Simulation summary

Compound, Space group, System, Functional, Remark, Highest zone-center phonon [cm-1], measured
InAlPAs, R3m, -1% biaxial strain in the (0001) plane, SevenNet-l3i5 (machine-learned potential), without LO-TO splitting, 370, -
K₃ClI₂, P3̄m1, +1.2% biaxial strain in the (11-20) plane, PBEsol, without LO-TO splitting, 149, -
β-Li3PO4, Pmn21, -, PBE, without LO-TO splitting, 1006, "highest zone-centre phonon 1093 cm⁻¹ (powder, infrared absorption)"
cesium vanadium phosphide (CsV₂P₂), I4/mmm, -, PBE, without LO-TO splitting, 372, -
SbAlPAs, P3m1, -, PET-OMAD-S (machine-learned potential), without LO-TO splitting, 468, -
ordered Mg₀.₇₅Zn₀.₂₅Se, P4̄3m, -, PET-OMat-S (machine-learned potential), without LO-TO splitting, 298, -
BaCaHfZrO₆, Pmmm, -, MACE-MPA-0 (machine-learned potential), without LO-TO splitting, 779, -
TiWAl10, P312, -, MACE-MPA-0 (machine-learned potential), without LO-TO splitting, 339, -
CdI2-type magnesium iodide, -, -1.6% biaxial strain in the (0001) plane, rVV10, without LO-TO splitting, 258, -
iron nickel oxide (Fe₅NiO₈), F4̄3m, -, SevenNet-l3i5 (machine-learned potential), without LO-TO splitting, 608, -
Ba-Hg compound BaHg, Pm3̄m, "+2% biaxial strain in the (001) plane, other dimensions held", PBE+D4, without LO-TO splitting, 67, -
indium aluminum gallium selenide (InAl₂GaSe₆), R3, -, MACE-MPA-0 (machine-learned potential), without LO-TO splitting, 254, -